DFT results

- SiMe2Cl2, 100 °C: B3LYP-D3(BJ) saddle energy on oxide 0.57 eV, reaction energy on oxide -0.41 eV
- Ba3Ir2Ga2 (C2/m), (100) surface: r2SCAN meta-GGA work function 2.1 eV
- CaPaGe3 (Immm), (001) surface: r2SCAN meta-GGA surface energy 0.5 J/m²
- ZnBe2O3 (Cc): GW (G0W0 from r²SCAN) theoretical band gap 6.6 eV
- LaOBr (P4/nmm): r²SCAN+D3 volume 21 Å³ per atom; vs experiment: volume 21.31 Å³/atom (diffraction)
- BaLaPt2Si2 (P21): r2SCAN meta-GGA density 8.52 g/cm³, energy above competing phases 33 meV/atom, cohesive energy 5.57 eV/atom, states at Fermi level 0.42 per eV per atom
- KYTe2 (R-3m), Sb atom occupying a Te lattice site: r²SCAN+rVV10 room-temperature width of the emission band 0.31 eV, defect's Huang-Rhys factor 18.9
- liberite (Li2BeSiO4): an optimally tuned hybrid theoretical band gap 10.1 eV
- Cs3GdO3 (C2/m): r2SCAN meta-GGA volume 27 Å³ per atom
- Mg2P2Se6 (R-3): r²SCAN+rVV10 theoretical least direct gap 2.44 eV
- 3C-SiC (F-43m): r²SCAN+rVV10 magnetic moment 0.0 μB per atom
- Tl2Mg2Te3 (P-3m1): r²SCAN+rVV10 formation energy -0.7 eV per atom
- F on a 3-fold site next to Sn and Sc in polar HfO2 at a relative chemical potential Δμ(O) of −2 eV: VASP (HSE06 single points, Freysoldt) depth of the first electron 1.57 eV, relaxation energy of the first electron 1.41 eV, optical depth of the first electron 2.98 eV, binding energy 0.262 eV
- LiTlCl4 (P21/c): r²SCAN+rVV10 formation energy -1.3 eV per atom
- MgPdSn (F-43m): DFT-LDA density 6.93 g/cm³, states at Fermi level 0.42 per eV per atom
- Ca(NH2)2 (C2/m): r²SCAN+rVV10 density 1.87 g/cm³, energy above competing phases 10 meV/atom, cohesive energy 3.72 eV/atom; vs experiment: Ca(NH2)2 (anatase type, I41/amd): density 1.74 g/cm³ (pycnometry)